compound; space group; system; measured; method; remark; result
TiZrInGa; P4mm; -; -; TPSS; -; volume 18.5 Å³ per atom
InGaSSe2; Cc; -; -; r2SCAN; -; formation energy -0.70 eV per atom
orthorhombic AlGeNb2Si; Imm2; -; -; HSE06; -; lowest optical phonon at the zone centre (negative if imaginary) 94.21 cm⁻¹
tetragonal AgCuMgSnTe4; I-4; +1% [001] uniaxial strain; -; r2SCAN+D3(BJ)-ATM; -; computed smallest direct gap 0.361 eV
Al6PAs2Sb3; P3m1; -1.5% biaxial strain in the (0001) plane; -; PET-OMat-S (machine-learned potential); -; volume 25.7 Å³ per atom
hexagonal sodium silver lithium antimonide NaAgLiSb; P63mc; (0001) in-plane biaxial strain of -1%; -; PET-OMat-S (machine-learned potential); without LO-TO splitting; highest zone-center phonon frequency 330 cm⁻¹
rock-salt SnTe; Fm-3m; -; zone-centre TO phonon = 3.2 meV (rock salt, 4 K); PBEsol; "doubtful; without LO-TO splitting"; highest zone-center phonon frequency 23 cm⁻¹
rhombohedral ordered InP0.2As0.8; R3m; -; -; PET-OMAD-S+D3(BJ) (machine-learned potential); -; volume 26.8 Å³ per atom
CaZnAsH; R-3m; -; -; PET-MAD-S 1.6 (machine-learned potential); -; "elastic constant C44 40.33 GPa; Poisson's ratio (Hill average) 0.180; longitudinal speed of sound in a polycrystal 5.127 km/s; transverse speed of sound in a polycrystal 3.201 km/s; elastic Debye temperature 402.4 K"
Cu2InScO4; P2/m; on the lattice of Cu2InAlO4; -; r2SCAN; -; "mean distance to the nearest neighbour 1.854 Å; mean distance from the Sc site to its 6 nearest neighbours 2.054 Å"
RbTlGeCl5Br; Imm2; -; -; MVS; -; computed band gap 2.26 eV
1T-SnSe2; P-3m1; at 4 GPa; SnSe2 (P-3m1) at ambient pressure: volume = 25.74 Å³/atom (diffraction); rVV10; -; volume 24.7 Å³ per atom
orthorhombic AsCo2LaSb; Fmm2; -; -; PBEsol+DMFT; -; "largest lasting moment of a d shell in the paramagnet 0.506 μB; largest instantaneous moment of a d shell 1.431 μB; mass enhancement of the quasiparticles 1.885"
YLa; P-6m2; -; -; MN15-L; -; "density of states within about 0.2 eV of the Fermi level 2.002 states/eV per atom; mean Fermi velocity 2.713 10⁵ m/s"
orthorhombic intermetallic W2RuPt3Ni2; Fmmm; -; -; r2SCAN; -; volume 14.0 Å³ per atom
rhombohedral ClLi4N; R-3m; (0001) in-plane biaxial strain of -0.5%; -; LDA; -; "energy relative to the unstrained cell 0.297 meV/atom; mean in-plane stress, positive in tension -0.650 GPa"
tetragonal intermetallic Sc3PdNi2; P4/mmm; -; -; MACE-MPA-0 (machine-learned potential); -; formation energy -0.64 eV per atom
trigonal calcium zinc oxide CaZn7O8; P3m1; -; -; r2SCAN; -; volume 12.4 Å³ per atom
tetragonal magnesium nickel phosphide MgNiP; P4/nmm; -; -; r2SCAN; -; volume 13.9 Å³ per atom
rhombohedral ordered In0.5Al0.5N; R3m; (10-10) in-plane biaxial strain of -0.8%; -; PBEsol; -; volume 12.8 Å³ per atom
rhombohedral ordered Cd0.2Zn0.8S0.6Te0.4; R3m; external pressure of 2 GPa; -; HSE12s; -; computed smallest direct gap 1.373 eV
BeZn3S2Se2; Cmm2; +1% biaxial strain in the (001) plane, other dimensions held; -; PET-OMat-S (machine-learned potential); -; "energy relative to the unstrained cell 1.826 meV/atom; mean in-plane stress, positive in tension 1.418 GPa"
Be4Te3Se; Amm2; -; -; HSE06; without LO-TO splitting; highest zone-center phonon frequency 535 cm⁻¹
tetragonal intermetallic Sc2RuCd2; I4/mmm; -; -; HSE06; -; lowest optical phonon at the zone centre (negative if imaginary) 77.22 cm⁻¹